Computed values

r²SCAN+U run on RhIrWO6 (P321, no. 150) finished: calculated least direct gap = 1.40 eV
DD-RSH-CAM with spin-orbit coupling run on CsNaCaI3Br (Pnma, no. 62) finished: calculated band gap = 5.62 eV
Boltzmann equation in PET-MAD, on a structure that the potential relaxed and DFT didn't run on RbMgAs (P4/nmm, no. 129), temperature: 300 finished: share of the lattice thermal conductivity that is tunnelling between modes at 300 K by the Boltzmann equation in a learned potential = 1.56 %, share of the heat-carrying phonons' scattering that is by four-phonon collisions at 300 K by the Boltzmann equation in a learned potential = 10.5 %, free path beyond which half of the heat is carried at 300 K by the Boltzmann equation in a learned potential = 26.7 nm, lattice thermal conductivity along a at 300 K by the Boltzmann equation in a learned potential = 4.37 W/(m K), lattice thermal conductivity along b at 300 K by the Boltzmann equation in a learned potential = 4.37 W/(m K), lattice thermal conductivity along c at 300 K by the Boltzmann equation in a learned potential = 1.29 W/(m K)
HSE run on Pt2SnO6 (C2/m, no. 12) finished: formation energy = -0.85 eV per atom
r²SCAN+rVV10 run on WOCl4 (I4, no. 79) finished: bulk modulus = 16 GPa
r²SCAN+U run on Ni5O4(SO4) (R-3m) finished: bulk modulus = 148 GPa
Boltzmann equation in the hybrid HSE06 run on Cu2NiGeO4 (C2/m), temperature: 300 finished: mean width of the phonons, as a share of their frequency, at 300 K by the Boltzmann equation in HSE06 = 1.15 %, share of the lattice thermal conductivity that is tunnelling between modes at 300 K by the Boltzmann equation in HSE06 = 0.84 %
r²SCAN run on Mg2Pd (P6222) finished: density = 4.95 g/cm³, energy above competing phases = 71 meV/atom, cohesive energy = 2.96 eV/atom, states at Fermi level = 0.38 per eV per atom
derived from AMSET without the carriers' screening of phonons (r²SCAN's bands fitted to HSE06's, with spin-orbit coupling), and from the phonons' Boltzmann equation (r²SCAN) run on stannite Cu2ZnGeS4 (I-42m, no. 121) finished: peak figure of merit with holes at 900 K for the lattice scaled from 300 K = 0.62
r²SCAN run on InF3 (Cmcm), temperature: 300 finished: lattice thermal conductivity in its best direction at 300 K by the Boltzmann equation in r2SCAN = 2.56 W/(m K), mean lattice thermal conductivity with one isotope of each element at 300 K by the Boltzmann equation in r2SCAN = 2.12 W/(m K), share of the heat-carrying phonons' scattering that is by four-phonon collisions at 300 K by the Boltzmann equation in r2SCAN = 22.5 %, free path beyond which half of the heat is carried at 300 K by the Boltzmann equation in r2SCAN = 11.2 nm, lattice thermal conductivity along a at 300 K by the Boltzmann equation in r2SCAN = 2.07 W/(m K), lattice thermal conductivity along b at 300 K by the Boltzmann equation in r2SCAN = 1.74 W/(m K)
r²SCANh run on Ni3MnO6 (P-1, no. 2) finished: calculated least direct gap = 1.82 eV, density = 5.96 g/cm³, energy above competing phases = 24 meV/atom
r²SCAN run on CaV4O11 (C2/m, no. 12) finished: density = 2.84 g/cm³, energy above competing phases = 54 meV/atom, cohesive energy = 5.86 eV/atom
r²SCAN+rVV10 run on Li2PtS2 (Immm) finished: density = 5.04 g/cm³, energy above competing phases = 137 meV/atom, cohesive energy = 4.08 eV/atom
r²SCAN run on AgRhS2 (R-3m, no. 166) finished: bulk modulus = 98 GPa
r²SCAN+rVV10 run on BiMgSeI3 (P3m1, no. 156) finished: volume = 34.6 Å³ per atom
r²SCAN+U run on Na2AgCu3O6 (C2/m, no. 12) finished: formation energy = -0.91 eV per atom
r²SCAN+rVV10 run on (10-1)-oriented NaAgSe2 surface (C2/m, no. 12) finished: surface energy = 0.32 J/m²
r²SCAN run on (0001)-oriented MgSi10C10 surface (P3m1, no. 156) (remark: may be polar) finished: surface energy = 1.84 J/m²
HSE06+D3 run on TlAg2NbSe4 (I-42m, no. 121) finished: volume = 27.4 Å³ per atom
Boltzmann equation in r²SCAN+U run on Ta2V4O9 (P-3c1), temperature: 300, grain: 50 (remark: without scattering by spins) finished: mean lattice thermal conductivity at 300 K by the Boltzmann equation in r2SCAN+U = 11.24 W/(m K), lattice thermal conductivity in its worst direction at 300 K by the Boltzmann equation in r2SCAN+U = 10.23 W/(m K), ratio of the best direction's lattice thermal conductivity to the worst's at 300 K by the Boltzmann equation in r2SCAN+U = 1.15, mean lattice thermal conductivity in r2SCAN+U at 300 K in grains of 50 nm = 4.0 W/(m K)
r²SCAN+rVV10 run on (31-1)-oriented Na2SbBr5 surface (C2, no. 5) finished: surface energy = 0.20 J/m²
r²SCAN run on CaInF3 (R3m, no. 160) finished: density = 4.01 g/cm³, energy above competing phases = 104 meV/atom, cohesive energy = 4.62 eV/atom
r²SCAN run on ScHf4C5 (I4/m, no. 87) finished: phonon-limited resistivity at 300 K along the best direction in r2SCAN = 8.33 μΩ cm, ratio of the highest to the lowest resistivity by direction in r2SCAN = 1.19, phonon-limited resistivity at 77 K by Ziman's formula in r2SCAN = 0.62 μΩ cm, rise of the phonon-limited resistivity with temperature at 300 K = 0.512 % per K, Drude lifetime of the electrons at 300 K in r2SCAN = 24.4 fs, plasma energy in r2SCAN = 4.64 eV
GGA-PBEsol run on Rh3Sn2Bi (P-62m, no. 189) finished: phonon-limited resistivity at 300 K along the best direction, with spin-orbit coupling = 7.78 μΩ cm, ratio of the highest to the lowest resistivity by direction, with spin-orbit coupling = 7.88, phonon-limited resistivity at 77 K by Ziman's formula, with spin-orbit coupling = 3.42 μΩ cm, rise of the phonon-limited resistivity with temperature at 300 K, with spin-orbit coupling = 0.352 % per K, Drude lifetime of the electrons at 300 K, with spin-orbit coupling = 19.0 fs, plasma energy in PBEsol, with spin-orbit coupling = 3.72 eV
r²SCAN run on AgZnIn4 (P4/nbm, no. 125) finished: bulk modulus = 54 GPa
Ziman's formula (on r²SCAN's electron-phonon coupling, with PBEsol's spin-orbit correction) run on AcInBiSb (P2_1/m, no. 11), spin-orbit: if heavy finished: rise of the phonon-limited resistivity with temperature at 300 K in r2SCAN, with any correction for spin-orbit coupling = 0.340 % per K
r²SCAN+rVV10 run on type-VIII clathrate Sn, NSP calculation finished: volume = 38.2 Å³ per atom; vs experiment: Sn (I41/amd): volume = 27.05 Å³/atom (diffraction)
r²SCAN run on TaW2 (Fmmm, no. 69) finished: volume = 16.5 Å³ per atom
r²SCAN run on C15 TaV2 finished: bulk modulus = 208 GPa; vs experiment: bulk modulus = 194 GPa (C15, 298 K)
anisotropic Eliashberg theory in r²SCAN run on PdTe2 (Pa-3, no. 205) finished: superconducting temperature by anisotropic Eliashberg theory in r2SCAN = 5.3 K; vs experiment: PdTe2 (C6, P-3m1): superconducting temperature = 1.69 K
HSE run on GaAlN2 (P3m1, no. 156), temperature: 300 finished: lattice thermal conductivity in its best direction at 300 K by the Boltzmann equation in HSE06 = 217.24 W/(m K), mean lattice thermal conductivity with one isotope of each element at 300 K by the Boltzmann equation in HSE06 = 205.21 W/(m K), share of the heat-carrying phonons' scattering that is by four-phonon collisions at 300 K by the Boltzmann equation in HSE06 = 2.5 %, free path beyond which half of the heat is carried at 300 K by the Boltzmann equation in HSE06 = 554.1 nm, lattice thermal conductivity along a at 300 K by the Boltzmann equation in HSE06 = 217.24 W/(m K), lattice thermal conductivity along b at 300 K by the Boltzmann equation in HSE06 = 217.24 W/(m K)
r²SCAN run on CaLaBC2 (I4mm, no. 107) finished: density = 4.28 g/cm³, energy above competing phases = 49 meV/atom, cohesive energy = 5.82 eV/atom